{"compound": "Cs1 Fr3 H4 Pt2", "space_group": "Amm2", "method": "MS2", "ΔE_mix vs. I4/mmm Fr₂PtH₂ and I4/mmm Cs₂PtH₂ [meV atom⁻¹]": 0.138}
{"compound": "Co2 Ga3 Mn1", "space_group": "P4/mmm", "system": "under biaxial strain of -2.4% in the (110) plane", "method": "PBEsol", "frequency of the lowest Γ-point optical mode (negative values denote imaginary frequencies) [cm⁻¹]": 110.5}
{"compound": "Cl5 Co1 F1 Sn1", "space_group": "P1", "system": "external pressure of 1 GPa", "method": "HSE06", "computed band gap [eV]": 3.5}
{"compound": "B1 La1 N1 Ni1", "space_group": "P4/nmm", "method": "r2SCAN", "K0 [GPa]": 158}
{"compound": "O8 Sc4 Ti1", "space_group": "C2/m", "system": "under biaxial strain of -0.75% in the (010) plane", "method": "HSE06", "cell volume per atom [Å3/atom]": 12}
{"compound": "molybdenum", "space_group": "Pm3̄n", "experiment": "Mo (Im-3m): volume 15.58 Å³/atom (diffraction)", "method": "r2SCAN", "cell volume per atom [Å3/atom]": 16}
{"compound": "Ba3 S6 Ti2", "space_group": "I4/mmm", "system": "+1% biaxial strain in (001), no Poisson relaxation", "method": "PBEsol", "remark": "without LO-TO splitting", "highest phonon wavenumber at q = 0 (without LO–TO splitting) [cm⁻¹]": 389}
{"compound": "Br2 I3 In1 K4", "space_group": "C2/m", "system": "uniaxially strained by +1% along [010]", "method": "PBEsol", "computed band gap [eV]": 2.6}
{"compound": "Br1 Cl4 Cs2 I1 S1", "space_group": "I4mm", "method": "r2SCAN", "directional harmonic mean hole mass ⟨1/mh*⟩⁻¹ [m_0]": 1.346}
{"compound": "Cd2HgZnSeS3", "space_group": "Pmm2", "method": "MACE-MPA-0 (machine-learned potential)", "formation energy per atom [eV/atom]": -0.5}
{"compound": "S3 Sb1 Y4", "space_group": "Cmmm", "method": "HISS", "cell volume per atom [Å3/atom]": 23}
{"compound": "Al5 N3 O3", "space_group": "Pmm2", "method": "MS0", "formation energy per atom [eV/atom]": -2.2}